Calculations on cubic TiNbMoRu in F-43m with GGA-PBEsol yield a bulk modulus of 229 GPa.
With r²SCAN, we obtain for C15 NbCr2 in Fd-3m a bulk modulus of 247 GPa. As measured, it has a bulk modulus of 229.4 GPa (experiment quoted from Chu et al. 1995).
With GGA-PBEsol, we obtain for rhombohedral bismuth a bulk modulus of 39 GPa. When Bi (R-3m) is measured, the bulk modulus is 31.5 GPa (300 K).
With rVV10, we obtain for trigonal ordered NbSe0.5S1.5 in P-3m1 a bulk modulus of 45 GPa.
Calculations on tetragonal In2GaAl2P5 in I-4m2 with GGA-PBEsol yield a bulk modulus of 78 GPa.
With PET-OMat-S (machine-learned potential), we obtain for cubic CrCo2Zn in Fm-3m a bulk modulus of 197 GPa.
Calculations on Ti2VAlN2 in Imm2 with PET-OMat-S (machine-learned potential) yield a bulk modulus of 165 GPa.
Calculations on orthorhombic ScNiRh2B2 in Cccm with GGA-PBEsol yield a bulk modulus of 233 GPa.
With SevenNet-l3i5 (machine-learned potential), we obtain for trigonal Rb6OTe2 in P-3m1 a bulk modulus of 16 GPa.
Calculations on Ta2Nb2CN in P3m1 with PET-OMAD-S (machine-learned potential) yield a bulk modulus of 227 GPa.
With GGA-PBEsol, we obtain for orthorhombic NbRuRhCu in Pmmm a bulk modulus of 252 GPa.
Calculations on rhombohedral Cd2Zn5S4Se3 in R3m with GGA-PBEsol yield a bulk modulus of 66 GPa.
Calculations on rhombohedral Ir4Fe in R-3m with GGA-PBEsol yield a bulk modulus of 332 GPa.
Calculations on rhombohedral Rb4PI in R-3m with HSE yield a bulk modulus of 8 GPa.
With GGA-PBEsol, we obtain for TiNi6Cd in P4/mmm a bulk modulus of 193 GPa.
Calculations on tetragonal NaBa2SbO in P4/mmm with MACE-MPA-0+D3(BJ) (machine-learned potential) yield a bulk modulus of 42 GPa.
Calculations on rhombohedral Y2ZnPt3 in R-3m with GGA-PBEsol yield a bulk modulus of 155 GPa.
Calculations on rhombohedral MgLaPd2 in R-3m with GGA-PBEsol yield a bulk modulus of 76 GPa.
Calculations on trigonal BaCaAu2Bi2 in P-3m1 with HSE yield a bulk modulus of 44 GPa.
Calculations on tetragonal TiTaRuAl5 in P4/mmm with GGA-PBEsol yield a bulk modulus of 144 GPa.
Calculations on orthorhombic W2VSi6 in C222 with PET-OMat-S (machine-learned potential) yield a bulk modulus of 202 GPa.
Calculations on cubic Ti2RhZn in Fm-3m with GGA-PBEsol yield a bulk modulus of 164 GPa.
With r²SCAN, we obtain for tetragonal HfPtPd2 in P4/mmm a bulk modulus of 217 GPa.
With SevenNet-l3i5 (machine-learned potential), we obtain for rhombohedral MgIn2GeO6 in R-3 a bulk modulus of 127 GPa.
With PET-OMat-S (machine-learned potential), we obtain for monoclinic Rb2KInI4 in P2/m a bulk modulus of 10 GPa.
With GGA-PBEsol, we obtain for orthorhombic gallium(III) selenide in Imm2 a bulk modulus of 33 GPa. Experiment gives Ga2Se3 (Cc) a bulk modulus of 51 GPa (powder, high-pressure X-ray diffraction).
With MACE-MPA-0 (machine-learned potential), we obtain for rhombohedral Mg2Pd3In in R-3m a bulk modulus of 86 GPa.
Calculations on Na2AcYTe4 in P2/m with GGA-PBEsol yield a bulk modulus of 29 GPa.
With HSE, we obtain for hexagonal ScTiRu in P-62m a bulk modulus of 133 GPa.
With r²SCAN, we obtain for A15 Ti3Pd a bulk modulus of 147 GPa.
Calculations on rhombohedral SrNiAu2 in R3m with GGA-PBEsol yield a bulk modulus of 64 GPa.
Calculations on Cd5Hg3Se4Te4 in R3m with MACE-MPA-0 (machine-learned potential) yield a bulk modulus of 36 GPa.